First-principles data

* ordered Ge₀.₇₅Sn₀.₂₅ (C2/m, no. 12), (110) face, hydrogen-terminated film, 8.0 Å thick: r2SCAN meta-GGA ionisation energy 4.87 eV
* CuInTe₂ (I4̄2d, no. 122), (110) face, 6.5-Å-thick slab: GGA-PBE ionisation energy 4.72 eV
* ordered Hf₀.₅Ti₀.₅SSe (Pm, no. 6), 2D sheet, 2-layer: r2SCAN+rVV10 ionisation energy 5.68 eV
* HfZr₂S₆ (P3̄m1, no. 164), (112̄0) face, 4.7-Å-thick slab: GGA-PBE ionisation energy 5.18 eV
* Ga₃TeSe₂, 2D sheet: TPSS ionisation energy 5.49 eV
* ZnSiN2 (P3m1), (11-20) surface, 4.6 Å film: HSE06@PBE ionisation energy 6.57 eV
* MgGeO₃ (C2/m, no. 12), (100) face, 21.3-Å-thick slab: GGA-PBEsol ionisation energy 6.62 eV
* ordered In₀.₈Ga₀.₂P₀.₄As₀.₆ (Imm2, no. 44), (100) face, 4.2-Å-thick slab: PBE+D3 ionisation energy 5.23 eV
* BiSb3Se2S4, sheet: HSE06@PBE ionisation energy 6.14 eV
* ordered GaSe₀.₅S₀.₅, 2D sheet: WC ionisation energy 5.95 eV
* zinc-blende AlAs (F4̄3m, no. 216), (110) face, 10.1-Å-thick slab: GGA-PBEsol ionisation energy 5.35 eV; vs lab value: AlAs (F-43m): ionisation energy = 6 eV
* cinnabar-type HgSe, (101̄0) face, 9.8-Å-thick slab: GGA-PBE ionisation energy 5.56 eV; vs lab value: HgSe (F-43m): ionisation energy = 5.8 eV (photoelectric threshold)
* Janus SnSSe, 2D sheet, 3-layer: r2SCAN+D3(BJ) (remark: doubtful) ionisation energy 6.65 eV
* SnGe₂O₆ (C2/c, no. 15), (001) face, 10.6-Å-thick slab: HSE06 hybrid DFT ionisation energy 8.50 eV
* In2O3 (P3121), (0001) surface, 7.4 Å film: AM05 ionisation energy 6.56 eV; vs lab value: In2O3 (Ia-3): ionisation energy = 8.15 eV
* Sb₂Se₃ (Pnma, no. 62), 2D sheet, 3-layer: HSE03 ionisation energy 5.25 eV; vs lab value: Sb2Se3 (orthorhombic, Pbnm setting, Pnma): ionisation energy = 5.13 eV ((100) face, XPS valence band edge and secondary electron cut-off)
* ordered Sc₀.₆In₀.₂Al₀.₂N (I4mm, no. 107), (110) face, 8.9-Å-thick slab: GGA-PBE ionisation energy 3.87 eV
* ordered Si₀.₅Ge₀.₅ (Pnma, no. 62), (001) face, hydrogen-terminated film, 10.3 Å thick: GGA-PBE ionisation energy 4.42 eV
* Ga2S3 (R-3c), (11-20) surface, 9.3 Å film: PW91 ionisation energy 6.38 eV
* zinc-blende CdSe (F4̄3m, no. 216), (110) face, 6.6-Å-thick slab: PBE+D3(BJ) ionisation energy 5.66 eV; vs lab value: CdSe (wurtzite, P63mc): ionisation energy = 6.62 eV ((110) face, photothreshold)
* PbCl2-type BaCl₂, (001) face, 18.7-Å-thick slab: r2SCAN meta-GGA ionisation energy 6.88 eV
* In₂Ga₄SeS₅, neutral S vacancy (site 1 of 5) in a sheet, 36-atom supercell: PBE+D3 (remark: doubtful) ionisation energy 5.30 eV
* ScInN2 (R-3m), (11-20) surface, 9.9 Å film: GGA-PBE ionisation energy 4.26 eV
* Sb₂Te₃ (R3̄m, no. 166), 2D sheet, 1 layer thick: revPBE+D3 ionisation energy 4.95 eV
* wurtzite CdTe (P6₃mc, no. 186), (101̄0) face, 15.9-Å-thick slab: HSE06@PBE ionisation energy 5.65 eV; vs lab value: CdTe (F-43m): ionisation energy = 5.9 eV (photoemission threshold)
* ScSbSeTe₂, 2D sheet: r2SCAN meta-GGA (remark: doubtful) ionisation energy 4.34 eV
* O3-KCrS₂, (112̄0) face, 7.2-Å-thick slab: DFT-LDA ionisation energy 3.37 eV
* KAg3Se2 (C2/m), (100) surface, 15.1 Å film: GGA-PBE ionisation energy 4.06 eV
* ordered In₀.₅Ga₀.₂₅Al₀.₂₅N (Cm, no. 8), (010) face, 8.4-Å-thick slab: GGA-PBE ionisation energy 5.34 eV
* ordered Ga₀.₅Al₀.₅Sb₀.₂₅As₀.₇₅ (R3m, no. 160), (112̄0) face, 6.2-Å-thick slab: DFT-LDA ionisation energy 5.17 eV
* ScAl5N6 (C2/m), (010) surface, 13.2 Å film: HSE06 hybrid DFT ionisation energy 5.47 eV
* Sr₂TiSnO₆ (I4/m, no. 87), (100) face, 5.6-Å-thick slab: GGA-PBEsol ionisation energy 5.12 eV